Computed values

1. Hf2Ni4ZnIn, (10-10) film, about 7 Å thick: DFT-HSE06 near-Fermi-level density of states (DOS, window half-width ≈ 0.2 eV) 0.350 states/eV per atom
2. MgZn6Se7 in R3m, neutral H interstitial, 42-atom cell: DFT-HSE06 calculated occupied-unoccupied gap 0.000 eV
3. TiS in P63/mmc, In substituting for Ti, 1 in 18: r²SCAN+SOC near-Fermi-level density of states (DOS, window half-width ≈ 0.4 eV) 0.590 states/eV per atom
4. LaBS3 (1 0 0) surface in P21/m, 15.1 Å thick film: DFT-HSE06 calculated direct gap E_g,dir 2.594 eV [expt.: bulk LaBS3 (Pna21): band gap 3.18 eV]
5. CaMgAuAl (1 1 0) surface in C2/m, 8.1 Å thick film: DFT-HSE06 calculated E_g 0.00 eV
6. Co2AuCu3Sn6 (11-20) surface in P312, 10.6 Å thick film: AM05 E_vac − E_F 4.13 eV
7. Hg4S3Se in Pmn21: PET-OMat-S (machine-learned potential) mean atomic volume 27.9 A^3/atom
8. carbon nitride imide (HC2N3), neutral N self-interstitial (N_{i}), supercell of 48 atoms: DSH calculated widest band gap in the vicinity of the Fermi level 3.605 eV, calculated occupied-unoccupied gap 3.605 eV, total magnetization of the cell 1 Bohr magnetons, largest single-site spin moment (m_max) 0.289 Bohr magnetons
9. Hf3TiIn in Cmcm: GAM (remark: doubtful: it includes the strain energy of another functional's geometry) E_f -0.03 eV/atom
10. Mg2ZnHgTe4 in Pm: DFT-PBEsol bulk modulus B 41 GPa
11. Ti2SnPtSe8 in C2/m, 2D form, 1L: PBEsol+DMFT max. long-lived d moment (PM state) 0.061 Bohr magnetons, largest instantaneous d-electron local moment 1.446 Bohr magnetons
12. InGa5N3As3 in P3m1, Si substituting for N (site 1 of 3), 1 in 12: revPBE0 (remark: doubtful) total magnetization of the cell 0.500 Bohr magnetons, largest single-site spin moment (m_max) 0.072 Bohr magnetons
13. CuSO4 in P21/m, 2D form, 1L: HSE06+D3(BJ) (remark: not the ground state; doubtful) directional harmonic mean hole mass ⟨1/m_h*⟩⁻¹ 2.263 m_e
14. Al4Si in I4/m: PET-MAD-S 1.6 (machine-learned potential) E_f 0.13 eV/atom
15. KNa3Ag2SbBi in Pm: DFT-r2SCAN formation energy referenced to the Amm2 phases of Na4Ag2SbBi and K4Ag2SbBi 18.39 meV per atom
16. NbNi2Al in P4/mmm, (110) surface, 17.6 Å film: r²SCAN+rVV10 near-Fermi-level density of states (DOS, window half-width ≈ 0.2 eV) 0.631 states/eV per atom
17. Ti2CoCu in Fm-3m, Zn-on-Cu substitution (ZnCu), 1 of 8 replaced: DFT-r2SCAN substitution energy -0.07 eV
18. Cu4MoWSe8 in I-4m2: DFT (LDA) E_f -0.28 eV/atom
19. NbVO5 in P21/m: r²SCAN+D3(BJ)-ATM calculated widest band gap in the vicinity of the Fermi level 2.118 eV, calculated occupied-unoccupied gap 2.118 eV
20. cubic HgTe in F-43m, Fe-on-Hg substitution (FeHg), 1 of 16 replaced: DFT-r2SCAN a-axis lattice constant 6.546 angstrom, average distance from the dopant site to its 4 nearest neighbors 2.635 angstrom, relative variation of the volume per atom -1.484 %
21. BaRu2Ge2 (1 0 0) surface in Fddd, 7.9 Å thick film: DFT-HSE06 (remark: doubtful: it includes the strain energy of another functional's geometry) surface energy γ 1.39 J/m2
22. Fe3GaSn2 in P6/mmm, neutral Sn-on-Ga antisite, 36-atom cell: DFT-PBEsol (remark: doubtful) total magnetization of the cell 0.087 Bohr magnetons, largest single-site spin moment (m_max) 1.928 Bohr magnetons
23. RuGaO4, (001) film, about 8 Å thick ({101} on the underlying tetragonal axes): PBEsol+DMFT max. long-lived d moment (PM state) 1.127 Bohr magnetons, largest instantaneous d-electron local moment 1.918 Bohr magnetons, quasi-particle mass in units of the bare band mass 2.280
24. SiSSe in C2/m, As-on-S substitution (AsS), doped with 25% arsenic: r²SCAN+D3(BJ) total magnetization of the cell 1 Bohr magnetons, largest single-site spin moment (m_max) 0.376 Bohr magnetons
25. Ti2Co (0 0 1) surface in I4/mmm, 9.5 Å thick film: DFT-PBEsol E_vac − E_F 4.24 eV
26. Ga3Al3NAs5 in Pm, neutral Al-on-As antisite (site 1 of 5), 24-atom cell: DFT-r2SCAN near-Fermi-level density of states (DOS, window half-width ≈ 0.4 eV) 0.170 states/eV per atom
27. hexagonal ZnIn2S4 in P-3m1: DD-RSH-CAM calculated widest band gap in the vicinity of the Fermi level 1.390 eV, calculated occupied-unoccupied gap 1.390 eV [expt.: ZnIn2S4 (phase not stated): band gap 2.96 eV (single crystal, 80 K, cathodoluminescence)]
28. Cu2O (1 0 0) surface in Cmcm, 3.7 Å thick film: DFT-HSE06 electron affinity (EA) 3.54 eV [expt.: Cu2O (Pn-3m): electron affinity 3.1 eV (approximate value)]
29. Ta3Nb5N12 in Pm: PET-OMAD-S (machine-learned potential) mean atomic volume 9.8 A^3/atom
30. Zn2SnSiN4 (0 1 0) surface in Pmn21, 11.2 Å thick film: r²SCAN+D3(BJ)-ATM ionization potential (IP) 5.40 eV
31. Ba2ZnSi3 in Fmmm, neutral vacant Si site (VSi) (site 2 of 2), vs. pure elements, 24 atoms/cell: DFT-r2SCAN defect formation energy 1.97 eV
32. EuTiO3Cl, (100) film, about 9 Å thick, with S for the outermost O: DFT-HSE06 largest single-site spin moment (m_max) 6.018 Bohr magnetons